Q: What does SevenNet-0 (machine-learned potential) give for Nb₂Co₈NiTa (P3m1, no. 156)?
A: The Voigt–Reuss–Hill shear modulus is 46.28 GPa, the VRH Young's modulus is 129.6 GPa, the elastic stiffness constant C11 is 297.4 GPa, the elastic stiffness constant C12 is 186.8 GPa, the elastic stiffness constant C13 is 171.3 GPa and the elastic stiffness constant C33 is 297.2 GPa.

Task: estimate the MACE-MPA-0 (machine-learned potential) result for Pd8Li (I4/mmm).
Answer: Voigt–Reuss–Hill shear modulus 42.84 GPa, VRH Young's modulus 114.9 GPa, elastic stiffness constant C11 194.9 GPa, elastic stiffness constant C12 62.00 GPa, elastic stiffness constant C13 105.9 GPa and elastic stiffness constant C33 145.2 GPa

Q: What does PBEsol give for MnZnF₄ (Pnc2, no. 30) (remark: not the ground state)?
A: The Voigt–Reuss–Hill shear modulus is 26.96 GPa, the VRH Young's modulus is 73.66 GPa, the maximum local spin moment is 4.315 μ_B, the energy difference ΔE with respect to the P1̄ phase is -1.21 meV atom⁻¹, the Hill-averaged Poisson ratio is 0.366 and the polycrystalline longitudinal elastic wave velocity vl is 5.324 km s⁻¹.

Task: estimate the Buckingham (force field) result for TiO2-II (Pbcn).
Answer: Voigt–Reuss–Hill shear modulus 108.9 GPa, VRH Young's modulus 281.5 GPa, Hill-averaged Poisson ratio 0.293, polycrystalline longitudinal elastic wave velocity vl 9.171 km s⁻¹, transverse elastic wave velocity in the polycrystal 4.964 km s⁻¹ and θD^el 765.4 K
In experiments on TiO2 (P42/mnm), the shear modulus is 111.6 GPa (Hill average of measured elastic constants) and the transverse speed of sound is 5.14 km/s (Voigt-Reuss-Hill average of measured elastic constants). In experiments on TiO2 (phase not stated), the Young's modulus is 283 GPa (298 K, isotropic average from single-crystal elastic constants) and the Debye temperature is 781 K (298 K, from elastic constants, sound velocities). In experiments on TiO2 (rutile, P42/mnm), the longitudinal speed of sound is 9400 m/s (average value). In experiments on TiO2 (tetragonal), the Poisson's ratio is 0.268 (293 K, polycrystal average from single-crystal data).